Simulation summary

At the PBEsol level, a neutral vacant N site in hexagonal N1 Ti1 [P63/mmc, hexagonal] (48-atom cell, N-rich) shows a ΔE_f of 2.69 eV.
According to HSE06@PBE, trigonal Hf1 S1 Se1 [P3m1, trigonal] has a calculated minimum vertical band gap of 2.527 eV.
According to revTPSS, monoclinic B3 In1 N2 P2 [P21/m, monoclinic] (remark: doubtful: it includes the strain energy of another functional's geometry) has an E_form of 0.10 eV per atom.
At the WC level, the (001) face of rutile-type MoO2 (5.4 Å film) shows a calculated band gap of 0.00 eV.
According to MACE-MPA-0 (machine-learned potential), BiGaO3 [R3c] has a V/N of 12.6 Å³/atom.
At the PBEsol level, the (100) face of monoclinic Ga2O3 (6.0 Å film) shows a valence band maximum below the vacuum level of 7.10 eV.
According to r2SCAN+rVV10, the (11-20) face of trigonal Al1 Ga1 Sb2 [P3m1, trigonal] (6.6 Å film) has an electron affinity of 4.58 eV.
According to HSE06@PBE, monoclinic Ba1 S1 Se1 [Cc, monoclinic] has a calculated minimum vertical band gap of 1.958 eV.
At the PBEsol level, a substitutional Al impurity at the Ge site (site 1 of 2) in monoclinic Ge2 Hf1 O8 Zr1 [C2, monoclinic] (1 in 4) (remark: doubtful: it relaxed to a cell whose proportions differ from the given one's by over 8%) shows a calculated widest DOS gap near the Fermi level E_F of 4.040 eV and a calculated HOMO-LUMO energy gap ΔE_HL of 0.000 eV.
According to r2SCAN, a neutral vacant O site in sinoite (Si2N2O) (30-atom cell, from the pure elements) (remark: doubtful) has a ΔE_f of 5.96 eV.
At the PET-OMat-S+D3(BJ) (machine-learned potential) level, Ta substituting for Mo in 2H-MoS2 [P63/mmc] (1 in 8) shows a substitution energy of -0.52 eV.
According to rSCAN, the (110) face of tetragonal Al1 O4 Ta1 [I41md, tetragonal] (9.2 Å film) (remark: doubtful: it includes the strain energy of another functional's geometry) has a surface energy per unit area of 1.31 J m-2.
At the rev-vdW-DF2 level, a two-dimensional crystal of O1-CoO2 [P-3m1, trigonal] (3 layers) shows a density of electronic states g(E) within roughly 0.2 eV on either side of the Fermi level of 0.862 states/eV per atom, a spin polarisation of the electronic states near the Fermi level of -51.80 % and a highest spin moment of any atom of 0.642 μ_B.
At the LDA level, the (110) face of tetragonal Cd2 S1 Se1 [P4/mmm, tetragonal] (5.5 Å film) shows a ⟨d_NN⟩ of 2.636 Å, a geometric slab thickness excluding atomic radii of 3.217 Å and a shortest interatomic contact of 2.556 Å.
According to PBEsol, the (11-20) face of 4H-ZnS (7.6 Å film) has a surface energy per unit area of 0.50 J m-2.
At the PBEsol level, monoclinic Al1 As1 Ga1 In1 P2 [Cm, monoclinic] shows a V/N of 22.7 Å³/atom.
According to PBE0, a substitutional Ba impurity at the Rb site in orthorhombic Cl1 Rb1 [Cmmm, orthorhombic] (under -1.2% of biaxial strain in the (110) plane, 25% Ba) (remark: doubtful: the moment doesn't fit the electron count, so bands are partly filled on this k-mesh) has a calculated widest DOS gap near the Fermi level E_F of 5.620 eV, a calculated HOMO-LUMO energy gap ΔE_HL of 0.000 eV, a total magnetic moment per cell of 0.778 μ_B and a highest spin moment of any atom of 0.112 μ_B. In experiments on undoped Cl1 Rb1 (rocksalt, Fm-3m), the band gap is 8.2 eV (80 K, direct, Γ15(3/2)-Γ1 interband threshold, optical absorption).
At the SCAN level, the (110) face of galena (PbS) (8.5 Å film) shows an electron affinity of 3.28 eV. As measured, PbS (Fm-3m) has an electron affinity of 4.6 eV (300 K).
According to PBEsol, cubic C1 Ge3 Si4 [P-43m, cubic] has a density of electronic states g(E) within roughly 0.4 eV on either side of the Fermi level of 0.111 states/eV per atom, a G_VRH of 61.27 GPa, a Young's modulus E in the Hill approximation of 151.3 GPa, a SiGe–SiC mixing energy (F-43m endmembers as reference) of 274.9 meV per atom, a ν_H of 0.234 and an estimated Vickers hardness (empirical correlation) of 9.252 GPa.
According to LDA, the (010) face of orthorhombic Ni2 Pd3 Pt1 Si3 [Amm2, orthorhombic] (5.3 Å film) has a density of electronic states g(E) within roughly 0.2 eV on either side of the Fermi level of 0.336 states/eV per atom.
According to revPBE, the (100) surface of HInO2 [Pmn21] (4.9 Å film) has an electron affinity of 4.23 eV.
According to LDA, a neutral Cl vacancy (next to 1 Cd and 2 Zn) in Zn3CdCl8 [R-3m] (24-atom cell, from the pure elements) (remark: doubtful: a missing or small moment may come from starting with too little spin, or none) has a ΔE_f of 4.26 eV.
At the PBE level, the (010) face of monoclinic Al1 Ga5 P6 [Cm, monoclinic] (17.5 Å film) shows a surface energy per unit area of 0.73 J m-2.
At the PBE level, the (10-10) surface of wurtzite ZnSe [P63mc] (10.3 Å film) shows a calculated minimum vertical band gap of 1.769 eV. Measurements on bulk ZnSe (wurtzite, P63mc) find a band gap of 2.8 eV.
At the r2SCAN level, a substitutional N impurity at the S site in shandite-type Rh3Pb2S2 (1 in 8) shows a density of electronic states g(E) within roughly 0.4 eV on either side of the Fermi level of 0.458 states/eV per atom.
According to PBEsol, the (010) face of monoclinic Ge2 Ni1 Pd1 [P21/m, monoclinic] (5.2 Å film) has a surface energy per unit area of 1.44 J m-2.
At the PBEsol level, the (010) face of monoclinic Ge1 N4 Si2 [P21/m, monoclinic] (4.4 Å film) shows a valence band maximum below the vacuum level of 5.97 eV.
According to PBE, HgIn2S4 [Fd-3m] has a V/N of 24.1 Å³/atom. Experiment gives it a volume of 22.57 Å³/atom (diffraction).
According to PBEsol, a substitutional Au impurity at the Pt site (site 2 of 2) in monoclinic Ge1 Pd1 Pt1 Si1 [Pm, monoclinic] (1 in 8) has a unit-cell edge length a of 5.723 Å, a length of lattice vector b of 3.557 Å, a lattice constant c of 6.085 Å, an average bond length at the dopant site (10 nearest neighbors) of 2.735 Å and a relative variation of the volume per atom of 0.757 %.
At the PBEsol level, the (11-20) face of rhombohedral C1 Ge1 Si2 [R3m, rhombohedral] (8.8 Å film) shows a ⟨d_NN⟩ of 2.004 Å, a geometric slab thickness excluding atomic radii of 8.198 Å and a shortest interatomic contact of 1.803 Å.
According to SCAN, B20 CoSi [P213] (remark: doubtful: it includes the strain energy of another functional's geometry) has an E_form of -0.57 eV per atom. As measured, it has a formation enthalpy of -100.4 kJ/mol (298 K).
At the HSE03 level, hexagonal Mo1 Se4 W1 [P-6m2, hexagonal] (remark: doubtful: the step to a band edge, which was taken from another method's bands, may not hold here) shows a calculated widest DOS gap near the Fermi level E_F of 1.111 eV and a calculated HOMO-LUMO energy gap ΔE_HL of 1.111 eV. In the lab, Mo0.5W0.5Se2 (monolayer, P63/mmc) shows an optical gap of 1.65 eV (monolayer, 12 K, photoluminescence).